Simulation summary

the Ba-Mg-In compound BaMgIn₃ (space group I4̄m2) (1 GPa) was studied in HSEsol, where its electronic DOS in a window of about ±0.2 eV centered on the Fermi energy equals 0.260 states/eV per atom.
the zirconium tungsten selenide Zr₃WSe₆ (space group R3̄) was studied in PET-OMat-S (machine-learned potential), where its lowest ω_opt(Γ) (< 0 if imaginary) equals 91.94 cm^-1.
Within r²SCAN, the copper gallium sulfide Cu₃GaS₆ (space group Cmmm) (remark: doubtful: it relaxed to a cell whose proportions differ from the given one's by over 8%) is found to have an electronic DOS in a window of about ±0.2 eV centered on the Fermi energy of 0.556 states/eV per atom.
Within r²SCAN, MnAu5 (space group Pmmn) (no spin) is found to have a reflectance R at λ = 589 nm of 68.81 %, an absorption index k at 589 nm of 4.790 and an absorption index k at 193 nm of 1.628.
the potassium uranium fluoride KUF₆ (space group R3̄) was studied in HISS (remark: doubtful; without LO-TO splitting), where its top zone-centre optical mode equals 628 cm^-1.
the tungsten germanide W₅Ge₃ (space group I4/mcm) (+4.5% shear, axes [100] and [001]) was studied in GGA-PBEsol, where its calculated bandgap energy equals 0.00 eV.
Sn2BiInSe2S3 (space group Cm) was studied in GGA-PBEsol, where its onset of the high-absorption region (α ≥ 10/μm) equals 0.821 eV, its reflectance R at λ = 589 nm equals 48.51 %, its n at 589 nm equals 3.969, its absorption index k at 589 nm equals 2.479, its n at 193 nm equals 1.213 and its absorption index k at 193 nm equals 1.638.
Within PET-MAD-S 1.6 (machine-learned potential), the W-Ag-Au compound W₁₆AgAu (space group C2/m) is found to have a formation energy from the elements of 0.22 eV per atom.
Within r²SCAN, D019 WIr3 (space group P63/mmc) (remark: doubtful) is found to have an electronic DOS in a window of about ±0.2 eV centered on the Fermi energy of 0.596 states/eV per atom.
Within MS2, the barium iridium boride BaIr₂B₂ (space group I4/mmm) is found to have an electronic DOS in a window of about ±0.2 eV centered on the Fermi energy of 0.243 states/eV per atom.
Within HSE06+D3, β-acetonitrile (C2H3N) (space group Cmc21) (+1.5% uniaxial strain along [010]) (remark: doubtful: two programs disagree under rVV10) is found to have a lattice parameter a of 5.977 angstrom. Experimentally, C2H3N (Cmc21) has a = 6.187, b = 5.282, c = 7.887 Å (206 K, diffraction, on the paper's own axes).
Within GW (G0W0@PBE), magnesium cyanamide (space group R3̄m) (under uniaxial strain of -3% in the [0001] direction, other dimensions fixed) is found to have a calculated bandgap energy of 6.23 eV.
Within r²SCAN, In₅AlAs₃Sb₃ (space group Amm2) (remark: doubtful: this method may have relaxed the cell to another structure than the given one) is found to have a volume of 25.5 A^3/atom.
Within MACE-MPA-0 (machine-learned potential), La₄GeAsTe₂ (space group P2/m) is found to have a volume of 32.4 A^3/atom.
Within r2SCAN+D3(BJ), silicon monosulfide (space group Cmc2₁) (+2.25% uniaxial strain parallel to [100]) is found to have a volume of 22.3 A^3/atom.
Within WC, the scandium hafnium nitride ScHfN (space group P6̄m2) (10 GPa) is found to have an electronic DOS in a window of about ±0.2 eV centered on the Fermi energy of 0.365 states/eV per atom.
the chromium manganese sulfide CrMn₃S₆ (space group R3̄) was studied in GGA-PBEsol, where its formation energy from the elements equals -0.68 eV per atom.
the titanium silicide Ti₅Si (space group Cmmm) (5 GPa) was studied in N12 (remark: doubtful: it relaxed to a cell whose proportions differ from the given one's by over 8%), where its electronic DOS in a window of about ±0.2 eV centered on the Fermi energy equals 1.341 states/eV per atom.
Within r²SCAN, the magnesium cadmium telluride MgCd₂Te₃ (space group Cc) (-0.5% uniaxial strain parallel to [010]) is found to have a hole conductivity effective mass (directional harmonic mean) of 0.302 m_0, a total energy per atom referenced to zero strain of 0.136 meV per atom and a uniaxial stress (tension positive) of -0.199 GPa.
Cs2AlGaC4O12 (space group P-1) (-1% uniaxial strain along [100]) was studied in HSE, where its calculated min. direct gap equals 6.200 eV and its median optical transition energy equals 14.82 eV.
α-zinc phosphide (space group P4₂/nmc) (10 GPa) was studied in SevenNet-0 (machine-learned potential), where its volume equals 16.8 A^3/atom. In the lab, Zn3P2 (P42/nmc) at ambient pressure shows a volume of 18.59 Å³/atom (diffraction).
Ga₇P₃As₃Sb (space group Imm2) was studied in AM05, where its calculated bandgap energy equals 0.68 eV.
Within r2SCAN+rVV10, AlBN₂ (space group Pmma) is found to have a volume of 11.6 A^3/atom.
Within HSE, Nb3TiC2Sn2 (space group P3m1) is found to have a formation energy from the elements of -0.63 eV per atom.
the yttrium scandium indium nitride YSc₄InN₆ (space group P2/m) was studied in PET-MAD-S 1.6 (machine-learned potential), where its G_H equals 134.4 GPa, its modulus of elasticity (Hill average) equals 322.6 GPa, its Poisson's ratio (Hill) equals 0.200, its polycrystalline P-wave velocity equals 8.178 km/s, its S-wave velocity of the polycrystalline material equals 5.008 km/s and its Debye temperature derived from elastic moduli equals 717.5 K.
the Sc-Rh-Sn compound ScRhSn (space group Pnma) was studied in HSE, where its volume equals 19.3 A^3/atom.
Ba₂SbVN₄ (space group P4mm) was studied in rev-vdW-DF2, where its volume equals 17.4 A^3/atom.
Within r²SCAN, PbGe₃C₂ (space group P3m1) is found to have a calculated bandgap energy of 0.00 eV.
Ca4AgGeN2 (space group Amm2) was studied in GGA-PBEsol, where its formation energy from the elements equals -0.72 eV per atom.
Within GGA-PBEsol, the Co-Ti-Cu compound CoTi₃Cu₄ (space group P4mm) (remark: doubtful: two programs disagree under PBEsol) is found to have an absorption index k at 193 nm of 1.987.
the vanadium gold nitride V₃AuN (space group P4/mmm) (fixed Mn₃AuN cell) was studied in GGA-PBEsol, where its nearest-neighbor distance averaged over all atoms equals 2.090 angstrom and its ⟨d_NN⟩ (V site, 2-fold coordination) equals 1.939 angstrom.
the lead tin selenide PbSn₂Se₃ (space group Immm) was studied in PBEsol+SOC (remark: doubtful: it includes the strain energy of another functional's geometry), where its formation energy from the elements equals -0.46 eV per atom.